Simulation summary

DFT-PBEsol predicts that HfSc3Ir2 (space group Fmm2) has an average DOS within approximately ±0.2 eV of the Fermi level of 1.191 states/eV per atom, a Voigt–Reuss–Hill shear modulus of 23.49 GPa, a VRH Young's modulus of 66.30 GPa, an isotropic Poisson ratio (VRH) of 0.411, a longitudinal sound speed in the polycrystalline material of 3.973 km/s and a polycrystalline transverse sound velocity of 1.542 km/s.

PET-OMAD-S (machine-learned potential) gives Na2HgSiS4 (space group I-42m) ([110] axis strained uniaxially by -4.5%) (remark: without LO-TO splitting) a highest-frequency Γ mode without LO–TO splitting of 542 1/cm.

DFT-PBEsol gives YSc2AlN4 (space group R-3m) (remark: doubtful: the gap is so narrow that the bands may be crossed or inverted) a calculated bandgap energy of 0.08 eV.

PET-MAD-S 1.6 (machine-learned potential) predicts that Sc3Ru2In3 (space group P-62m) has an E_f of -0.50 eV per atom.

AM05 predicts that hexagonal WSi2 (remark: without LO-TO splitting) has a highest-frequency Γ mode without LO–TO splitting of 430 1/cm. As measured, WSi2 (I4/mmm) has a highest zone-centre phonon of 450 cm⁻¹ (film, Raman scattering).

DFT-r2SCAN gives BaRh2Cd (space group R-3m) a ρ of 7.420 g/cm^3, a mean NN distance of 2.733 Å and an avg. distance from Cd to its 6 NNs of 2.690 Å.

PET-MAD-S 1.6 (machine-learned potential) predicts that Zn7S5Te2 (space group R3m) has a cell volume per atom of 22.0 Å^3/atom.

r2SCAN+D3(BJ) predicts that C2Cl4S2 (space group P2_1/c) has a lattice parameter a of 6.326 Å, a lattice parameter b of 5.979 Å, a length of lattice vector c of 9.378 Å, a ρ of 2.179 g/cm^3, a mean NN distance of 1.791 Å and a β angle of the conventional unit cell of 98.86 deg.

N12 gives Mg2CdZnO4 (space group R-3m) an elastic modulus C33 of 311.9 GPa, an elastic modulus C44 of 66.70 GPa, an isotropic Poisson ratio (VRH) of 0.291, a longitudinal sound speed in the polycrystalline material of 6.726 km/s, a polycrystalline transverse sound velocity of 3.651 km/s and a Debye temperature ΘD from the average sound velocity of 560.1 K.

DFT-r2SCAN gives Pb3SeO4I2 (space group Amm2) a hole effective mass (harmonic mean over directions) of 0.791 m_e.

PET-MAD-S 1.6 (machine-learned potential) predicts that NbMo5PtIr (space group Pmm2) (remark: without LO-TO splitting) has a highest-frequency Γ mode without LO–TO splitting of 248 1/cm.

DFT-r2SCAN predicts that KAuS (space group Cmcm) has a cell volume per atom of 27.5 Å^3/atom. In experiments on it, the volume is 26.89 Å³/atom (diffraction).

DFT-r2SCAN gives Ti2PdAu3 (space group P4mm) (in the Zr2PdAu3 lattice) (remark: without LO-TO splitting) a highest-frequency Γ mode without LO–TO splitting of 211 1/cm.

DFT-PBEsol gives Ta3NbCo4Ge4 (space group P-43m) ([110] axis strained uniaxially by -0.5%) a cell volume per atom of 14.9 Å^3/atom.

DFT-r2SCAN gives Ti2Pt2GeSi (space group R3m) a calculated min. direct gap of 1.439 eV.

DFT-r2SCAN gives wolframite-type MgWO4 (space group P2/c) (+1.12% shear strain between [100] and [010]) (remark: without LO-TO splitting) a highest-frequency Γ mode without LO–TO splitting of 921 1/cm. Measurements on unstrained MgWO4 (P2/c) find a highest zone-centre phonon of 917 cm⁻¹ (Raman spectroscopy).